DFT results

| Crystal | Space group | System | Functional | Remark | Calculated energy band gap [eV] | lab value |
|---|---|---|---|---|---|---|
| orthorhombic Ta2WMoP4 | #38 | - | DFT-PBEsol | - | 0.00 | - |
| HfPtO4 | I41md | on the lattice of GePtO4 | HSEsol | - | 3.40 | - |
| hexagonal RbC | #189 | - | hybrid DFT (HSE06) | - | 4.65 | - |
| tetragonal Ga4Al2P3As3 | #115 | +3% uniaxial deformation along [100] | hybrid DFT (HSE06) | - | 1.85 | - |
| trigonal PbAl2ZrO6 | #164 | - | B1WC | - | 1.90 | - |
| rhombohedral In3Al4Sb7 | #160 | - | hybrid DFT (HSE06) | - | 1.23 | - |
| Li2InGaSe4 | I-4 | on the lattice of Li2InGaS4 | hybrid DFT (HSE06) | - | 3.25 | - |
| YPdP | P63/mmc | +3% biaxial strain in the (0001) plane, other dimensions held | hybrid DFT (HSE06) | - | 0.00 | - |
| tetragonal LaSc3N4 | #123 | - | DFT (r2SCAN) | - | 0.00 | - |
| monoclinic Na2YAsO4 | #10 | - | r2SCANh | - | 2.28 | - |
| cubic BaSrAuBi | #216 | - | DFT-PBEsol | - | 0.37 | - |
| tetragonal HfV5W2 | #139 | - | HISS | - | 0.00 | - |
| monoclinic AlPS2Se2 | #5 | - | B1WC | - | 2.79 | - |
| trigonal ScIn2N3 | #164 | (0001)-plane biaxial strain: -2.25%, cell clamped out of plane | hybrid DFT (HSE06) | - | 2.47 | - |
| monoclinic CdZn2Se2S | #9 | - | SCAN | - | 1.57 | - |
| tetragonal CoSn2 | #140 | +3% uniaxial deformation along [110] | SG4 | - | 0.00 | - |
| Li2PtGa | F-43m | - | hybrid DFT (HSE06) | - | 0.00 | - |
| cubic SrCaSc4O8 | #216 | (110) in-plane biaxial strain of +0.75% | r2SCANh | - | 5.10 | - |
| orthorhombic Si4GeSn3 | #35 | (001) in-plane biaxial strain of +4.5% | hybrid DFT (HSE06) | doubtful | 0.25 | - |
| Na2MgZnAs2 | P-4m2 | - | HSE12s | - | 1.14 | - |
| CoRu3Pd4Si4 | I-42m | - | hybrid DFT (HSE06) | - | 0.00 | - |
| trigonal Ca3S2Se | #164 | - | WC | - | 1.96 | - |
| K2Mg2SbP | P4mm | 1 + 1 superlattice | RS-DDH | - | 1.93 | - |
| orthorhombic YGaBAs3 | #20 | - | B3PW91 | - | 1.15 | - |
| hexagonal Ca3NSb | #194 | - | r2SCAN50 | - | 3.37 | - |
| Hf4SiP | I422 | - | WC | - | 0.00 | - |
| orthorhombic MgZnO2 | #59 | at 4 GPa | M11 | - | 10.95 | Mg0.5Zn0.5O (alloy): band gap = 4.5 eV (film) |
| Ca2Pd2Zn | C2/m | - | hybrid DFT (HSE06) | - | 0.00 | - |
| TaAl | P4/nmm | on the lattice of WAl | r2SCAN+SOC | - | 0.00 | unstrained TaAl (phase not stated): band gap = 0 eV (metallic, no gap) |
| cubic CdHe2TiF6 | #225 | - | r2SCAN0 | - | 8.13 | - |
| fcc Pt | - | +1% uniaxial deformation along [111] | hybrid DFT (HSE06) | - | 0.00 | unstrained Pt (Fm-3m): band gap = 0 eV (a metal, no gap) |
| ZrTiAl2 | P4/mmm | - | DFT (LDA) | - | 0.00 | - |